Be2H3BO5 (P1, triclinic) | GW (G0W0 from r²SCAN) | theoretical bandgap energy: 8.58 eV
post-perovskite IrCaO3 | PBEsol | theoretical bandgap energy: 0.00 eV [lab value: band gap = 0.34 eV (post-perovskite, resistivity)]
powellite (MoCaO4), (101) surface, 9.5 Å film | PBEsol | theoretical bandgap energy: 3.67 eV [lab value: bulk MoCaO4 (I41/a): band gap = 4.76 eV (single crystal, optical absorption edge)]
Pb6S2TeSe3 (Cm, monoclinic) | HISS | theoretical bandgap energy: 0.99 eV
Zn2CuAg (I-4m2, tetragonal) | SCAN+rVV10 | theoretical bandgap energy: 0.00 eV
ZnTa8 (I4/mmm, tetragonal), (100) surface, 9.6 Å film | HSE06 | theoretical bandgap energy: 0.00 eV
TiTaMn, (110) film, about 11 Å thick, with V for the outermost Mn | r2SCAN | theoretical bandgap energy: 0.00 eV
ordered AgBr0.5Cl1.5 (Pm, monoclinic) | HSE06+D3(BJ) | theoretical bandgap energy: 0.00 eV
PtNbSi (Pnma, orthorhombic), (001) surface, 14.7 Å film | HSE06 | theoretical bandgap energy: 0.00 eV
Al4Rh3 (R-3m, rhombohedral) | LDA | theoretical bandgap energy: 0.00 eV
Ti4SiC2 (Cmcm, orthorhombic) | HSE06 | theoretical bandgap energy: 0.00 eV
Fe3AlGe, (10-11) film, about 8 Å thick (on the ordered crystal's own axes), with In for the outermost Al | HSE06 | theoretical bandgap energy: 0.00 eV
Zn2TiMg (Fm-3m, cubic), (110) surface, 6.7 Å film | r2SCAN | theoretical bandgap energy: 0.00 eV
NbHf3CN2 (Imm2, orthorhombic), (010) surface, 11.3 Å film | HSE06 | theoretical bandgap energy: 0.00 eV
CoPt2Ni2Si4 (P3m1), (11-20) surface, 7.8 Å film | HSE06 | theoretical bandgap energy: 0.00 eV
ZnRh4Hf2Sc (R-3m, rhombohedral) | HSE12s | theoretical bandgap energy: 0.00 eV